{"compound": "Mo4Ta", "system": "(0001)-cut slab, about 14 Å thick ({111} on the underlying cubic axes), with Re for the outermost Mo", "method": "DFT (PBE)", "remark": "doubtful", "DOS near EF (about ±0.2 eV) [states/eV per atom]": 0.702}
{"compound": "TiTaC2", "space_group": "P4/mmm", "system": "neutral Ta antisite on the Ti site, 32-atom cell, from the pure elements", "method": "DFT (PBE)", "E_f [eV]": 0.57}
{"compound": "4H-germanium", "system": "(0001) facet, 13.4 Å film, hydrogen-capped", "method": "r2SCAN meta-GGA", "calculated electronic band gap [eV]": 0.56}
{"compound": "ordered Sc0.5In0.5N", "space_group": "P2/m", "method": "WC", "remark": "doubtful: it includes the strain energy of another functional's geometry", "ΔHf [eV atom⁻¹]": -0.93}
{"compound": "Ba2InBi", "space_group": "Amm2", "system": "(110) surface, 5.4 Å film", "method": "DFT (PBE)", "DOS near EF (about ±0.2 eV) [states/eV per atom]": 0.752}
{"compound": "NaCl-type lutetium bismuthide", "method": "DFT (PBEsol)", "V/N [Å^3/atom]": 28.8}
{"compound": "SnVS4", "space_group": "P2/m", "system": "2D sheet, 2 layers", "method": "PBE+D3(BJ)", "magnetic moment per atom [Bohr magnetons per atom]": 0.13}
{"compound": "Ca2N", "space_group": "R-3m", "method": "DFT-LDA", "remark": "doubtful: it includes the strain energy of another functional's geometry", "ΔHf [eV atom⁻¹]": -0.99}
{"compound": "Sn8AuPd", "space_group": "C222", "method": "DFT (PBE)", "length of lattice vector a [Å]": 6.591, "unit-cell edge length b [Å]": 11.72, "c-axis length [Å]": 6.630, "ρ [g/cm3]": 8.129, "average nearest-neighbour interatomic distance [Å]": 2.841, "separation of the closest pair of atoms [Å]": 2.828}
{"compound": "MoTi3N2", "space_group": "Imm2", "system": "under -3% of biaxial strain in the (001) plane ({001} on the underlying tetragonal axes)", "method": "DFT (PBE)", "DOS near EF (about ±0.4 eV) [states/eV per atom]": 0.657}
{"compound": "NiPtGeSi", "space_group": "Pmn21", "method": "SevenNet-0 (machine-learned potential)", "ΔHf [eV atom⁻¹]": -0.51}
{"compound": "Cu2GaAlO4", "space_group": "P-3m1", "system": "neutral Cu vacancy, 32-atom cell", "method": "AM05", "calculated largest gap near EF [eV]": 1.784, "calculated HOMO-LUMO gap [eV]": 0.000, "measured": "undoped CuAl0.5Ga0.5O2 (alloy, R-3m): band gap = 2.84 eV (optical absorption)"}
{"compound": "Ni2YSi2", "space_group": "I4/mmm", "system": "(100) facet, 6.0 Å film", "method": "DFT-LDA", "WF [eV]": 4.34}
{"compound": "KO3Br", "space_group": "R3m", "system": "Rb substitutional on K, 1 in 7", "method": "r2SCAN meta-GGA", "length of lattice vector a [Å]": 5.990, "c-axis length [Å]": 8.167, "mean dopant–neighbour distance over the 9 closest atoms [Å]": 3.077, "atomic volume change ΔΩ/Ω0 [%]": 0.875}
{"compound": "Pt3SSe5", "system": "Sb substituting for S in a sheet, 1 in 4", "method": "HSEsol", "remark": "doubtful: the k-mesh, or the interpolation on it, may be too coarse", "calculated HOMO-LUMO gap [eV]": 0.231}
{"compound": "ordered Sb2S1.5Te1.5", "space_group": "C2/m", "system": "(010) facet, 8.1 Å film", "method": "revPBE", "ionization potential (IP) [eV]": 4.54}
{"compound": "cadmium(II) chloride (CdCl2)", "space_group": "R-3m", "system": "2D sheet, 1 layer", "method": "PBE+D4", "cleavage energy [J/m2]": 0.19}
{"compound": "orthorhombic magnesium silicon nitride", "space_group": "Pna21", "system": "neutral N vacancy (site 2 of 2), 32-atom cell", "method": "DFT (PBE)", "largest displacement magnitude among host-lattice atoms [Å]": 0.118}
{"compound": "ReMoS4", "space_group": "Pmma", "method": "PBE+D3(BJ)", "ΔHf [eV atom⁻¹]": -0.73}
{"compound": "Ta2ZrC3", "space_group": "Immm", "system": "(001) facet, 14.5 Å film", "method": "DFT (PBE)", "DOS near EF (about ±0.2 eV) [states/eV per atom]": 0.287}
{"compound": "Cd4S2TeSe", "space_group": "Pmm2", "system": "Sb substitutional on Se, 1 in 4", "method": "r2SCAN meta-GGA", "calculated largest gap near EF [eV]": 0.292, "calculated HOMO-LUMO gap [eV]": 0.292}
{"compound": "Pd6TeSe5", "space_group": "R32", "method": "DFT (PBEsol)", "V/N [Å^3/atom]": 18.4}
{"compound": "Fe2CaPAs", "space_group": "I4mm", "system": "(100) facet, 7.7 Å film", "method": "DFT (PBEsol)", "DOS near EF (about ±0.2 eV) [states/eV per atom]": 0.816, "spin polarization near the Fermi level [%]": -18.32, "maximum atom-resolved spin moment [Bohr magnetons]": 1.415}
{"compound": "half-Heusler NiDySb", "method": "DFT (PBEsol)", "length of lattice vector a [Å]": 6.266, "ρ [g/cm3]": 9.258, "average nearest-neighbour interatomic distance [Å]": 2.713, "separation of the closest pair of atoms [Å]": 2.713, "measured": "a = 6.308 Å (diffraction)"}